First-principles data

With r2SCAN meta-GGA, we obtain for TiNiGe (space group Pnma) (uniaxial [010] strain of -1%) a lowest optical-branch frequency at the BZ center (negative for an imaginary mode) of 112.5 cm^-1.
Calculations on 8H-zinc sulphide (at 3 GPa) with GGA-PBEsol yield a lowest optical-branch frequency at the BZ center (negative for an imaginary mode) of 32.51 cm^-1, an average κ_L at 300 K of 30.91 W/mK, a κ_L perpendicular to c at 300 K of 32.47 W/mK, a lattice thermal conductivity in the c direction at 300 K of 27.77 W/mK and an isotopically pure lattice thermal conductivity κ_pure at 300 K, averaged over x, y and z of 35.36 W/mK. In the lab, ZnS (F-43m) at ambient pressure shows a thermal conductivity of 27 W/(m K) (m-ZnS grade). In the lab, ZnS (cubic, F-43m) shows a thermal conductivity of 27 W/(m K) (single crystal, undoped). In the lab, ZnS (wurtzite, P63mc) at ambient pressure shows a thermal conductivity of 27 W/(m K) (in the basal plane).
Calculations on CaS3 (calcium trisulfide) (space group Aea2) with GGA-PBEsol (remark: without LO-TO splitting) yield an ω_max(Γ) of 479 cm^-1.
With PET-OMat-S (machine-learned potential), we obtain for VNi2Zn (space group P4/mmm) a G_Hill of 75.65 GPa, an aggregate Young's modulus Y (VRH) of 197.4 GPa, a single-crystal elastic constant C11 of 281.4 GPa, a single-crystal elastic constant C12 of 91.90 GPa, a single-crystal elastic constant C13 of 132.9 GPa and a single-crystal elastic constant C33 of 237.6 GPa.
Calculations on zinc blende indium phosphide with PBE0-1/3 yield a calculated E_g of 2.5 eV. As measured, it has a band gap of 1.34 eV (298 K).
With HSE06 hybrid DFT, we obtain for InGa2AlAs4 (space group I-42m) an atomic volume of 24 Å³ per atom.
Calculations on CdHg2ZnTe4 (space group P-4m2) with DFT-LDA (remark: without LO-TO splitting) yield an ω_max(Γ) of 177 cm^-1.
Calculations on Tl3TeBr (space group C2/m) (+3% biaxial strain in the (100) plane, other dimensions held) with SevenNet-l3i5 (machine-learned potential) yield a lowest optical-branch frequency at the BZ center (negative for an imaginary mode) of 12.44 cm^-1.
With optB88-vdW, we obtain for Ta3N (space group P-6m2) an atomic volume of 15 Å³ per atom.
With r2SCAN meta-GGA, we obtain for Ga5P4Sb (space group I-4m2) (remark: without LO-TO splitting) an ω_max(Γ) of 374 cm^-1.
With r2SCAN meta-GGA, we obtain for NaAlSbH (space group P6_3mc) a formation energy per atom of -0.4 eV atom⁻¹.
Calculations on BiSc3S2Te4 (space group R3m) with DFT-LDA yield a formation energy per atom of -1.1 eV atom⁻¹.
With OFR2, we obtain for VWCN (space group Pmn21) an electronic density of states near the Fermi level (within about 0.2 eV) of 0.134 states/eV per atom.
Calculations on TiSiC2 (space group P3m1) (at 3 GPa) with r2SCAN meta-GGA yield a calculated E_g of 1.2 eV.
With PET-OMat-S+D3(BJ) (machine-learned potential), we obtain for Ga2Al5P7 (space group R3m) a formation energy per atom of -0.5 eV atom⁻¹.
With TM, we obtain for BaCo2Sb2 (space group I4/mmm) (in the BaRh2Sb2 lattice) a magnetic moment per atom of 0.2 Bohr magnetons per atom.
Calculations on TiAg2 (space group P6/mmm) with HSE06 hybrid DFT (remark: doubtful: it includes the strain energy of another functional's geometry) yield a total-energy difference E − E_P4/nmm of 191.9 meV atom⁻¹.
With DFT-LDA, we obtain for Y3InS6 (space group R3) a lowest optical-branch frequency at the BZ center (negative for an imaginary mode) of 73.38 cm^-1.
With HISS, we obtain for InGaTe2 (space group P3m1) a calculated E_g of 1.2 eV.
Calculations on Cu2ZnSiSSe3 (space group Cm) with GGA-PBEsol yield a lowest optical-branch frequency at the BZ center (negative for an imaginary mode) of 64.39 cm^-1.
With GGA-PBEsol, we obtain for Mg2MoPt3 (space group P4/mmm) a lowest optical-branch frequency at the BZ center (negative for an imaginary mode) of 58.42 cm^-1.
With TM, we obtain for WC-type niobium nitride (at 7.5 GPa) an electronic density of states near the Fermi level (within about 0.2 eV) of 0.103 states/eV per atom.
Calculations on NiPtAu8 (space group P4/m) with r2SCAN meta-GGA yield an atomic volume of 17 Å³ per atom.
With GGA-PBEsol, we obtain for PdAuZn (space group Cm) (-2.25% biaxial strain in the (001) plane, other dimensions held) a lowest optical-branch frequency at the BZ center (negative for an imaginary mode) of 83.67 cm^-1.
Calculations on CoNbO3 (space group R-3) with GGA-PBEsol yield a formation energy per atom of -1.8 eV atom⁻¹.
Calculations on Pt3In (space group R-3m) with MS-PBEl yield an electronic density of states near the Fermi level (within about 0.4 eV) of 0.638 states/eV per atom.
With r2SCAN meta-GGA, we obtain for AgPb2Br5 (space group C2/c) (at 1.5 GPa) an atomic volume of 29 Å³ per atom. As measured, AgPb2Br5 (C2/c) at ambient pressure has a volume of 29.22 Å³/atom (diffraction).
With r2SCAN meta-GGA, we obtain for BiGaTeO6 (space group P312) a static dielectric constant of 24.
With r²SCAN+D3(BJ), we obtain for In2Te5 (diindium pentatelluride) (space group C2/m) (uniaxial [010] strain of +2.25%) a strain energy E_s of 2.619 meV atom⁻¹ and an axial stress under uniaxial loading (tensile positive) of 1.066 GPa.
With GGA-PBEsol, we obtain for rock-salt CaO (space group Fm-3m) (+3.6% shear strain between [110] and [001]) a strain energy E_s of 4.239 meV atom⁻¹ and a shear stress component of 2.787 GPa.
Calculations on HfTiCSi (space group Pmn2_1) with PET-MAD-S 1.6 (machine-learned potential) (remark: doubtful: it relaxed to a cell whose proportions differ from the given one's by over 8%) yield a G_Hill of 88.37 GPa, an aggregate Young's modulus Y (VRH) of 215.4 GPa, a polycrystalline Poisson's ratio ν (Hill average) of 0.219, an aggregate compressional wave velocity V_P of 5.730 km s⁻¹, a transverse elastic wave velocity in the polycrystal of 3.437 km s⁻¹ and a Debye temperature Θ_D from the average sound velocity of 461.2 K.
With PBEsol+SOC, we obtain for Fe3CoMn2 (space group P4/mmm) (at 10 GPa) (remark: doubtful) a maximum site-projected spin moment of 1.375 Bohr magnetons and a maximum absolute m_orb over all atomic sites of 0.036 Bohr magnetons.